Calculated properties

Formula; Space group; observed; Functional; Volume [Å³/atom]
monoclinic SnGeSb₄Te₈; #12; -; vdW-DF-cx; 31.9
half-Heusler YNiSb; -; volume = 20.96 Å³/atom (diffraction); GGA-PBEsol; 20.5
monoclinic Cu₃Al₂; #12; -; GGA-PBE; 13.1
sphalerite ZnTe; -; volume = 28.22 Å³/atom (diffraction); GGA-PBE; 29.6
MgCd5O6; C2; -; GGA-PBE; 16.3
ZnPS3; C2/m; -; rev-vdW-DF2; 19.8
rhombohedral Cd₂GeSiO₆; #146; -; MACE-MPA-0 (machine-learned potential); 11.3
rhombohedral BiSbI₆; #148; -; PBE+D3(BJ); 41.3